Simulation summary

Crystal  Symmetry  Case  Theory  Formation energy [eV per atom]  measured
CaGe<sub>2</sub>Ir<sub>2</sub>  I4/mmm, No. 139  -  PBE  -0.65  -
Ba3LaBi3  R3c  -  r2SCAN  -1.25  -
AlCrO<sub>2</sub>  R-3m, No. 166  -  r²SCAN+U  -2.45  -
MgNi<sub>2</sub>O<sub>4</sub>  I4<sub>1</sub>/amd, No. 141  -  r2SCAN  -1.61  -
Ba<sub>2</sub>Nb<sub>2</sub>O<sub>8</sub>Sr  P2<sub>1</sub>, No. 4  -  r2SCAN  -3.15  -
C<sub>3</sub>MnSe  P-3m1, No. 164  -  r²SCAN+rVV10  -0.33  -
BeLi<sub>6</sub>O<sub>4</sub>  P4<sub>2</sub>/nmc, No. 137  -  r2SCAN  -2.14  -
tetragonal ClLaO  -  -  r²SCAN+D4  -3.58  formation enthalpy = -1014 kJ/mol (powder, average of published experimental values)
BeCl<sub>4</sub>KLi  Ama2, No. 40  -  PBE  -1.77  -
ZrPtCuIn  F-43m  -  r2SCAN  -0.67  -
Mo<sub>2</sub>RuTe<sub>4</sub>  P-1, No. 2  spin-paired calculation  r²SCAN+rVV10  -0.36  -
Ca3Bi6Te2Cl8  P-3m1  no spin  r²SCAN+rVV10  -1.49  -
Al<sub>2</sub>Se<sub>3</sub>  Cmc2<sub>1</sub>, No. 36  -  HSE06  -0.98  Al2Se3 (phase not stated): formation enthalpy = -135 kcal/mol, or -1.17 eV/atom (298 K)
PdSTe  P2<sub>1</sub>, No. 4  -  r²SCAN+rVV10  -0.29  -
Br<sub>2</sub>Fe<sub>2</sub>O<sub>5</sub>Sr<sub>3</sub>  I4/mmm, No. 139  -  r2SCAN  -2.42  -
CsF<sub>12</sub>Fe<sub>3</sub>K<sub>2</sub>  Pmma, No. 51  -  r²SCAN+U  -2.82  -
Ba4GeSiO4  Pmn21  -  r2SCAN  -2.44  -
BiBr<sub>5</sub>CsTl  Ima2, No. 46  -  r²SCAN+rVV10  -1.19  -
GdPdZn  P-62m, No. 189  -  r2SCAN  -0.71  -
rhombohedral BS  -  -  r²SCAN+rVV10  -0.49  -
AgIO4  I41/a  -  r²SCAN+rVV10  -0.18  -
AlBa<sub>2</sub>Ge<sub>2</sub>Li  P-4m2, No. 115  -  PBE  -0.53  -
SiYZn  P-6m2, No. 187  -  r2SCAN  -0.72  -
LiBaVO4  Cc  -  r²SCAN+rVV10  -2.92  -
F<sub>4</sub>LiTl  I4<sub>1</sub>/a, No. 88  -  r2SCAN  -2.43  -
As<sub>2</sub>Ta  C2/m, No. 12  -  r2SCAN  -0.54  -
chalcopyrite AgAlS<sub>2</sub>  -  -  r²SCAN+rVV10  -0.90  -
BaNb<sub>2</sub>O<sub>6</sub>  P6<sub>3</sub>/m, No. 176  -  r2SCAN  -3.11  -
BiF<sub>6</sub>Na  Fm-3m, No. 225  -  r2SCAN  -2.33  -
CrTiO4  P2/c  -  PBE  -2.41  -
Li<sub>2</sub>O<sub>5</sub>Ti<sub>2</sub>  P2/m, No. 10  -  r2SCAN  -2.98  -
Co<sub>4</sub>Si<sub>2</sub>Ta<sub>3</sub>  Cm, No. 8  -  r2SCAN  -0.46  -